Li<sub>3</sub>Tl (No. 225), -0.5% biaxial strain in the (111) plane / PBEsol (remark: without LO-TO splitting) / ω<sub>max</sub>(Γ): 354 1/cm
K2Tl3InBr6 (C2), +1.5% biaxial strain in the (001) plane / r2SCAN (remark: without LO-TO splitting) / ω<sub>max</sub>(Γ): 124 1/cm
MgRu2Al3 (P4/mmm) / MACE-MPA-0 (machine-learned potential) (remark: without LO-TO splitting) / ω<sub>max</sub>(Γ): 368 1/cm
Ca<sub>2</sub>Rh<sub>2</sub>Zn (No. 71) / PBEsol (remark: without LO-TO splitting) / ω<sub>max</sub>(Γ): 238 1/cm
InGa<sub>5</sub>P<sub>6</sub> (No. 25) / GFN1-xTB (tight binding) (remark: without LO-TO splitting) / ω<sub>max</sub>(Γ): 354 1/cm
In<sub>3</sub>SiCN<sub>3</sub> (No. 6) / PET-OMat-S (machine-learned potential) (remark: without LO-TO splitting) / ω<sub>max</sub>(Γ): 736 1/cm
RbCO<sub>3</sub> (No. 167), -2.4% biaxial strain in the (11-20) plane / PET-OMat-S (machine-learned potential) (remark: doubtful: the result may have an error that comes from the set-up or the analysis; without LO-TO splitting) / ω<sub>max</sub>(Γ): 1373 1/cm
cadmium cyanamide (CdCN<sub>2</sub>) (No. 166), -0.5% biaxial strain in the (0001) plane / r2SCAN (remark: without LO-TO splitting) / ω<sub>max</sub>(Γ): 2047 1/cm
V<sub>3</sub>PdN (No. 221) / PBEsol (remark: without LO-TO splitting) / ω<sub>max</sub>(Γ): 736 1/cm
TlZnRhI<sub>6</sub> (No. 149), on the lattice of TlCdRhI6 / r2SCAN (remark: without LO-TO splitting) / ω<sub>max</sub>(Γ): 191 1/cm
Hf2NbS3Te3 (P3m1) / r2SCAN+rVV10 (remark: without LO-TO splitting) / ω<sub>max</sub>(Γ): 317 1/cm
CdSnZn2Te4 (I-4), +0.75% uniaxial strain along [001] / PET-OMat-S (machine-learned potential) (remark: without LO-TO splitting) / ω<sub>max</sub>(Γ): 159 1/cm
Nb<sub>2</sub>Pt<sub>3</sub> (No. 139) / r2SCAN (remark: without LO-TO splitting) / ω<sub>max</sub>(Γ): 239 1/cm
wurtzite gallium arsenide (No. 186) / PBEsol (remark: without LO-TO splitting) / ω<sub>max</sub>(Γ): 264 1/cm; vs experiment: GaAs (P63mc): highest zone-centre phonon 267 cm⁻¹ (nanostructure, Raman scattering at room temperature)
ZnIn<sub>4</sub>Sb<sub>4</sub>S (No. 160) / PBEsol (remark: without LO-TO splitting) / ω<sub>max</sub>(Γ): 291 1/cm
As2O3 (P31c) / r2SCAN (remark: without LO-TO splitting) / ω<sub>max</sub>(Γ): 778 1/cm; vs experiment: As2O3 (P21/c): highest zone-centre phonon 814 cm⁻¹ (Raman)
Mg2AuN (R3m) / PBEsol (remark: without LO-TO splitting) / ω<sub>max</sub>(Γ): 510 1/cm
LiAgO<sub>2</sub> (No. 15) / HSEsol+SOC (remark: without LO-TO splitting) / ω<sub>max</sub>(Γ): 620 1/cm
Zr<sub>3</sub>HfCN<sub>3</sub> (No. 107) / PBEsol (remark: without LO-TO splitting) / ω<sub>max</sub>(Γ): 585 1/cm
ScIr<sub>2</sub>Ga (No. 225), +1% biaxial strain in the (110) plane / r2SCAN (remark: without LO-TO splitting) / ω<sub>max</sub>(Γ): 290 1/cm
Pb<sub>3</sub>TeSe<sub>8</sub> (No. 166) / r2SCAN+rVV10 (remark: without LO-TO splitting) / ω<sub>max</sub>(Γ): 196 1/cm
Ba<sub>2</sub>TcH<sub>7</sub> (No. 8), +2.25% shear strain between [001] and [010] / PET-OMat-S+D3(BJ) (machine-learned potential) (remark: without LO-TO splitting) / ω<sub>max</sub>(Γ): 1921 1/cm
Pb<sub>2</sub>HgSSe<sub>2</sub> (No. 156) / PBEsol (remark: without LO-TO splitting) / ω<sub>max</sub>(Γ): 247 1/cm
Sc<sub>2</sub>MoAl<sub>2</sub>Ga (No. 12) / PBEsol (remark: without LO-TO splitting) / ω<sub>max</sub>(Γ): 433 1/cm